Simulation summary

When Al4As2PSb in I-4 (on the lattice of Ga4As2PSb) is calculated with DFT (PBEsol) (remark: without LO-TO splitting), the highest phonon wavenumber at q = 0 (without LO–TO splitting) is 398 cm^-1.
When tetragonal In2Rh3Ti in P4/mmm is calculated with DFT (PBEsol), the ρ(300 K) is 23.8 micro-ohm cm.
We ran GAM on NaGeCl3 in R3c (+1.5% biaxial strain in the (0001) plane) and found that its lowest zone-center optical phonon frequency (negative if imaginary) is 44.67 cm^-1, its mean high-frequency relative permittivity is 2.786, its long-wavelength index of refraction (isotropic average) is 1.669 and its birefringence (n_e − n_o) is -0.030.
When Ti2PdAu in Fm-3m is calculated with WC, the N(E) within ~0.2 eV of E_F is 1.638 states/eV per atom and the ⟨v_F⟩ is 2.745 10⁵ m/s.
When cubic InCdLi2 in F-43m is calculated with HSE12, the calculated bandgap energy is 0.00 eV.
When chalcopyrite CdGeP2 in I-42d (-1% biaxial strain in the (001) plane) is calculated with PBE0, the calculated smallest valence-to-conduction band gap at the same k-point is 2.431 eV, the strain energy E_s is 1.500 meV/atom and the direction-averaged in-plane stress σ_ip (positive for tension) is -1.084 GPa. In the lab, unstrained CdGeP2 (I-42d) shows a band gap of 1.8 eV.
When trigonal SnAlCaH in P3m1 is calculated with PET-OMat-S+D3(BJ) (machine-learned potential), the c44 is 32.06 GPa, the Poisson's ratio (Voigt–Reuss–Hill average) is 0.244, the polycrystalline longitudinal sound velocity is 4.628 km/s, the transverse elastic wave velocity in the polycrystal is 2.691 km/s and the Debye temperature derived from elastic moduli is 328.7 K.
When NiAs-type SnAu (+1.2% (0001) biaxial strain) is calculated with r2SCAN meta-GGA (remark: without LO-TO splitting), the highest phonon wavenumber at q = 0 (without LO–TO splitting) is 162 cm^-1.
When RbH in P63/mmc (on the lattice of CsH) is calculated with r2SCAN meta-GGA (remark: without LO-TO splitting), the highest phonon wavenumber at q = 0 (without LO–TO splitting) is 686 cm^-1.
When Ga2BP3 in I-4m2 is calculated with PET-OMat-S (machine-learned potential), the formation energy per atom is -0.23 eV atom⁻¹.
We ran DFT-LDA on tetragonal AgKO in P4/nmm and found that its average volume per atom is 15.8 Å^3/atom. As measured, AgKO (I-4m2) has a volume of 22.20 Å³/atom (diffraction).
When tetragonal ZnCoRhTa in I-4m2 (under 20 GPa pressure) is calculated with DFT (PBEsol), the average volume per atom is 12.5 Å^3/atom.
We ran r2SCAN+SOC on LaCuTe in P4/nmm (remark: doubtful: it includes the strain energy of another functional's geometry) and found that its formation energy per atom is -0.83 eV atom⁻¹.
When orthorhombic ZnRu2Y2 in Immm is calculated with r2SCAN+rVV10, the N(E) within ~0.2 eV of E_F is 0.805 states/eV per atom.
We ran TM on trigonal ZnSr2BaSi2O8 in P-3m1 (-0.75% (11-20) biaxial strain) and found that its calculated bandgap energy is 4.65 eV.
We ran DFT (PBEsol) on orthorhombic ordered ZrTa0.5Nb0.5Ge in Immm (-3% (001) biaxial strain) and found that its average volume per atom is 17.4 Å^3/atom.
When rhombohedral ordered Al0.6Ga0.4As in R3m is calculated with optB88-vdW, the calculated smallest valence-to-conduction band gap at the same k-point is 0.938 eV.
We ran DFT (PBEsol) on tetragonal BiCo2Zr2Sb in P-4m2 ((2,2) superlattice) and found that its average volume per atom is 18.7 Å^3/atom.
We ran AM05 on ZrHgS2 in R-3m and found that its average volume per atom is 22.8 Å^3/atom.
When tetragonal ordered BaSr0.5Ca0.5Sb in P-4m2 is calculated with r2SCAN-L, the average volume per atom is 38.6 Å^3/atom.
When InAl3P3As in Pmm2 (at 1.5 GPa) is calculated with r2SCAN meta-GGA, the average volume per atom is 21.9 Å^3/atom.
We ran DFT-LDA on tetragonal AlTi2TaB in P4/mmm and found that its average volume per atom is 15.0 Å^3/atom.
When rhombohedral ordered Zn0.75Hg0.25Te in R3m is calculated with r2SCAN meta-GGA, the average volume per atom is 30.2 Å^3/atom.
We ran r2SCAN meta-GGA on wolframite-type scandium tantalate (ε_[010] = -2%, uniaxial) (remark: without LO-TO splitting) and found that its highest phonon wavenumber at q = 0 (without LO–TO splitting) is 836 cm^-1.